Computed values

Li3GaH6 (lithium gallium hydride) (C2/m, No. 12)
functional: PET-OMat-S (machine-learned potential)
remark: without LO-TO splitting
highest optical phonon frequency at Γ: 1507 1/cm

Cr4FeAl2O (chromium iron aluminum oxide) (P-3m1, No. 164)
functional: PBEsol+DMFT
largest paramagnetic-state d-shell local moment at long times: 1.284 Bohr magnetons
instantaneous d-shell moment (maximum over sites): 2.350 Bohr magnetons
quasiparticle mass renormalisation: 2.136

Pu-Bi-Pb compound Pu4BiPb3 (Pm-3m, No. 221)
functional: rVV10
remark: not the ground state
formation energy: -0.1 eV atom⁻¹

Hg3CdS2Se2 (R-3m)
functional: r2SCAN
mass density: 8.726 g cm⁻³
average nearest-neighbor distance ⟨dNN⟩: 2.801 Å
lattice parameter a: 3.969 Å
unit cell dimension c: 39.19 Å
avg. NN distance at the Hg site (6 neighbors): 2.836 Å

LiSr2CuO4 (lithium strontium copper oxide) (P4/mmm, No. 123)
functional: vdW-DF2
shear modulus (VRH average): 44.24 GPa
polycrystalline Young's modulus (Hill): 113.7 GPa
c11: 212.3 GPa
c12: 35.96 GPa
c13: 33.57 GPa
c33: 168.6 GPa

HfSn2TiS8 (hafnium tin titanium sulfide) (C2/m, No. 12)
functional: optPBE-vdW
volume per atom: 23 Å^3/atom

MgAsP (C222), +0.75% shear strain between [001] and [010]
functional: DSH
theoretical bandgap energy: 1.8 eV

hcp Ru (P63/mmc), -1.5% uniaxial strain along [11-20]
functional: r2SCAN
lattice parameter a: 2.707 Å
unit cell dimension c: 4.276 Å
mass density: 12.49 g cm⁻³
average nearest-neighbor distance ⟨dNN⟩: 2.641 Å
shortest Ru–neighbor distance in the first coordination shell: 2.641 Å
maximum first-shell bond length around ruthenium: 2.707 Å
experiment: unstrained Ru (hcp, P63/mmc): a = 2.7, c = 4.27 Å (298 K); unstrained Ru (hexagonal close packed, P63/mmc): density = 12.2 g/cm³

Zr-Co-Ni compound Zr2CoNi (Amm2, No. 38), -2% uniaxial strain along [001]
functional: vdW-DF3-opt1
theoretical bandgap energy: 0.0 eV

Ca5Pb4Al (P4/mmm), at 1 GPa
functional: BEEF-vdW
theoretical bandgap energy: 0.0 eV

MoS2 (molybdenum disulfide) (P-6m2, No. 187), at 2 GPa
functional: vdW-DF-cx
theoretical bandgap energy: 0.9 eV

WMo7 (Fm-3m)
functional: EAM (force field)
volume per atom: 17 Å^3/atom

As1 B3 N2 (R32, No. 155), -1.5% biaxial strain in the (0001) plane
functional: r2SCAN+rVV10
volume per atom: 13 Å^3/atom

Cu2CdSiSe2Te2 (Fmm2)
functional: MACE-MPA-0 (machine-learned potential)
formation energy: -0.3 eV atom⁻¹

CrIBr2 (C2), no spin
functional: rVV10
theoretical bandgap energy: 0.0 eV

SiSn (P-3m1)
functional: HSE06
lattice parameter a: 4.239 Å
unit cell dimension c: 13.88 Å
mass density: 4.514 g cm⁻³
average nearest-neighbor distance ⟨dNN⟩: 2.533 Å
shortest Si–neighbor distance in the first coordination shell: 2.341 Å
maximum first-shell bond length around silicon: 2.615 Å

C1 N1 Sc2 Y6 (P4/mmm, No. 123)
functional: r2SCAN
density of states within about 0.2 eV of the Fermi energy: 1.402 states/eV per atom

Lu-Ni compound LuNi5 (P6/mmm, No. 191), +2% uniaxial strain along [0001]
functional: PBEsol
lattice parameter a: 4.737 Å
unit cell dimension c: 3.974 Å
mass density: 10.07 g cm⁻³
average nearest-neighbor distance ⟨dNN⟩: 2.444 Å
shortest Lu–neighbor distance in the first coordination shell: 2.735 Å
maximum first-shell bond length around lutetium: 3.092 Å
experiment: unstrained LuNi5 (P6/mmm): a = 4.834, c = 3.969 Å (diffraction)

Mn3N2 (manganese(II) nitride) (I4/mmm, No. 139)
functional: MACE-MPA-0 (machine-learned potential)
formation energy: -0.3 eV atom⁻¹
experiment: formation enthalpy = -191.6 kJ/mol, or -0.39722 eV/atom (η, 298 K)

Ta4Au (Fmmm), +1.6% biaxial strain in the (001) plane
functional: MACE-MPA-0 (machine-learned potential)
E_strained − E_unstrained: 6.619 meV per atom
mean in-plane stress (negative in compression): 3.601 GPa

NbPd (P4/nmm)
functional: RPA@r2SCAN
formation energy: -0.3 eV atom⁻¹

Cs3TaS4 (I-42m)
functional: HSE06
volume per atom: 46 Å^3/atom
experiment: Cs3TaS4 (Pnma): volume = 35.46 Å³/atom (153 K, diffraction)

Ca3Cu2Zn2P4 (P-3m1)
functional: BEEF-vdW
theoretical bandgap energy: 0.2 eV

Ca-Pd-Zn compound Ca2Pd2Zn (Immm, No. 71), +3.6% shear strain between [010] and [100]
functional: HSE12
density of states within about 0.2 eV of the Fermi energy: 0.305 states/eV per atom
E_strained − E_unstrained: 3.207 meV per atom
τ_shear: 1.306 GPa

MnRh2In (P4/mmm), +1% biaxial strain in the (001) plane
functional: PBEsol
remark: without LO-TO splitting
highest optical phonon frequency at Γ: 244 1/cm

W5Mo7 (P2/m)
functional: PBEsol
remark: without LO-TO splitting
highest optical phonon frequency at Γ: 264 1/cm

Mo2 Nb1 Se2 Te4 (P3m1, No. 156)
functional: r2SCAN+rVV10
density of states within about 0.2 eV of the Fermi energy: 0.494 states/eV per atom

Cr2AgS4 (chromium silver sulfide) (Fd-3m, No. 227), spins parallel
functional: LDA
maximum spin magnetic moment on a single atom: 2.410 Bohr magnetons

Pt2SSeTe2 (R3m)
functional: HSE06
density of states within about 0.2 eV of the Fermi energy: 0.264 states/eV per atom

Al1 Co2 Ga1 Pd2 Ti2 (P-4m2, No. 115), on the lattice of Mn2Co2Pd2GaAl
functional: r2SCAN
net magnetic moment μ: 0.5 Bohr magnetons per atom

C8H6N2O2Te4 (P-1), +2% biaxial strain in the (010) plane
functional: HSE06+D3(BJ)
volume per atom: 14 Å^3/atom

Zr-Pt-Cu compound ZrPt6Cu (P4/mmm, No. 123), at 16 GPa
functional: PBEsol
density of states within about 0.2 eV of the Fermi energy: 0.784 states/eV per atom